Al₄AuPd₂ (space group Cmmm, #65) was studied in PET-OMat-S (machine-learned potential), where its average volume per atom equals 16 Å3/atom.

Within r2SCAN meta-GGA, Cu₂GeS₃ (space group Imm2, #44) (under uniaxial strain of +1.2% in the [001] direction) is found to have a mean density of states in a window of roughly ±0.2 eV centred on EF of 0.057 states/eV per atom, a strain energy per atom of 0.461 meV atom⁻¹ and a uniaxial normal stress (compression negative) of 0.701 GPa.

BaRu2Sn2 (space group I4/mmm) was studied in DFT (PBEsol), where its bulk modulus B equals 76 GPa.

In the lab, unstrained LuO4Ta (phase not stated) shows a density of 9.75 g/cm³. M-type LuO₄Ta (space group C2/c, #15) (under uniaxial strain of -0.5% in the [001] direction) was studied in r2SCAN meta-GGA, where its unit-cell parameter a equals 6.907 Å, its unit cell dimension b equals 10.85 Å, its cell length c equals 5.000 Å, its density equals 9.840 g/cc, its average nearest-neighbour interatomic distance equals 1.952 Å and its shortest Ta–neighbor distance in the first coordination shell equals 1.861 Å.

Within vdW-DF-cx, CuSn (space group R3̄m, #166) is found to have a computed band gap Eg of 0.0 eV.

In experiments on InNTi3 (Pm-3m), a = 4.19 Å (powder) and the density is 6.15 g/cm³ (cubic, X-ray density). Within r2SCAN meta-GGA, antiperovskite InNTi₃ is found to have a unit-cell parameter a of 4.187 Å, a density of 6.162 g/cc and an average nearest-neighbour interatomic distance of 2.267 Å.

Within HISS, Hf₂InW (space group P4/mmm, #123) is found to have a C13 of 104.4 GPa, a C33 of 192.5 GPa, a C44 of 70.16 GPa, a Voigt-Reuss-Hill Poisson ratio ν_VRH of 0.295, an isotropic aggregate VP of 4.168 km s⁻¹ and a transverse elastic wave velocity in the polycrystal of 2.249 km s⁻¹.

BeHgMg₂Te₆Zn₂ (space group C2, #5) was studied in DFT (PBEsol) (remark: without LO-TO splitting), where its top zone-centre optical mode equals 438 cm^-1.

BGaP₂ (space group R3m, #160) was studied in DFT (PBEsol), where its transverse elastic wave velocity in the polycrystal equals 4.620 km s⁻¹ and its elastic-constant Debye temperature TD equals 608.0 K.

Within DFT (PBEsol), ordered Rb₀.₅Na₀.₅ZnP (space group P3̄m1, #164) is found to have a formation enthalpy of -0.4 eV/atom.

ordered Ga₀.₇₅Al₀.₂₅As₀.₅Sb₀.₅ (space group R3m, #160) was studied in MACE-MPA-0 (machine-learned potential), where its average volume per atom equals 27 Å3/atom.

BiCsKScSe₄ (space group P2/m, #10) was studied in PET-OMAD-S (machine-learned potential), where its average volume per atom equals 29 Å3/atom.

AgCu₅O₂ (space group Cm, #8) was studied in DFT (PBEsol), where its formation enthalpy equals -0.2 eV/atom.

In experiments on unstrained Ba2OTe (P4/nmm), the optical gap is 3.0 eV (approximate value). Within M11-L, Ba₂OTe (space group P4/nmm, #129) (shear strain of +1.5% between the [001] and [100] directions) is found to have a computed smallest direct gap of 2.250 eV.

Within HSE06 hybrid DFT, ordered Cd₀.₃₇₅Hg₀.₂₅Zn₀.₃₇₅S (space group P3m1, #156) (under biaxial strain of -1% in the (0001) plane) is found to have an average volume per atom of 23 Å3/atom.

tetragonal O₃PbTi (under uniaxial strain of -1% in the [100] direction) was studied in DD-r²SCANH, where its computed smallest direct gap equals 4.340 eV.

AlP (space group P4₂/mnm, #136) was studied in PET-OMat-S (machine-learned potential) (remark: without LO-TO splitting), where its top zone-centre optical mode equals 454 cm^-1.

Experimentally, unstrained CoF6Pt (R-3) has a volume of 12.46 Å³/atom (diffraction). CoF₆Pt (space group R3̄, #148) (under biaxial strain of -1.6% in the (101̄0) plane) was studied in HSE06 hybrid DFT, where its average volume per atom equals 13 Å3/atom.

Within DD-RSH-CAM+SOC, K2Tl3InBr6 (space group C2) is found to have a computed band gap Eg of 3.8 eV.

Within HSE03, ordered Ta₀.₅Nb₀.₅Si₀.₅Ge₀.₅ (space group Pmm2, #25) is found to have a computed band gap Eg of 0.0 eV.

GaAl2BP4 (space group Pmm2) was studied in HSE06 hybrid DFT, where its average volume per atom equals 18 Å3/atom.

In the lab, unstrained CNb (face centered cubic, Fm-3m) shows a = 4.47 Å. In the lab, unstrained CNb (fcc, Fm-3m) shows a density of 7.8 g/cm³ (pyrolytic deposit). Within DFT (PBEsol), rock-salt CNb (space group Fm3̄m, #225) (under uniaxial strain of +2.25% in the [111] direction) is found to have a unit-cell parameter a of 4.466 Å, a density of 7.827 g/cc, an average nearest-neighbour interatomic distance of 2.233 Å, a shortest Nb–neighbor distance in the first coordination shell of 2.233 Å, a longest Nb bond length in the first coordination shell of 2.233 Å and a mean transverse normal strain of -0.591 %.

HfK₂NbO₆ (space group Fm3̄m, #225) was studied in HSE06 hybrid DFT (remark: doubtful: it includes the strain energy of another functional's geometry), where its formation enthalpy equals -2.6 eV/atom.

Al₄GaInN₃P₃ (space group Cm, #8) (under uniaxial strain of +3% in the [100] direction) was studied in r²SCAN+D4, where its strain energy per atom equals 7.498 meV atom⁻¹ and its uniaxial normal stress (compression negative) equals 5.148 GPa.

Within LDA (VWN), IrRuGe4 (space group P4/mmm) is found to have a mean density of states in a window of roughly ±0.2 eV centred on EF of 0.704 states/eV per atom.

BaTa2F6 (space group P-31m) was studied in SevenNet-l3i5 (machine-learned potential) (remark: without LO-TO splitting), where its top zone-centre optical mode equals 492 cm^-1.

Within PET-OMat-S (machine-learned potential), Cs2TeCl2Br4 (space group I4/mmm) (remark: without LO-TO splitting) is found to have a top zone-centre optical mode of 241 cm^-1.

Within DFT (PBEsol), ordered LiBeP₀.₅As₀.₅ (space group P4mm, #99) (remark: doubtful) is found to have a phonon thermal conductivity along the c-axis at 300 K of 4.485 W/m·K.

Within HSE06 hybrid DFT, Na2GeBr3Cl (space group Amm2) is found to have a computed band gap Eg of 3.6 eV.

MgNa₂Se₄Sn (space group I4̄, #82) (P = 1.5 GPa) was studied in DFT (PBEsol), where its computed smallest direct gap equals 1.539 eV.

Within r2SCAN meta-GGA, In3AlAs3Sb (space group Pmm2) (at 1 GPa) is found to have a lowest zone-centre optic mode frequency (negative when imaginary) of 40.58 cm^-1.

AgGeLaSr (space group F4̄3m, #216) was studied in r2SCAN meta-GGA, where its electron-phonon coupling constant λ equals 0.114 and its electron mean free path at 300 K equals 25.63 nm.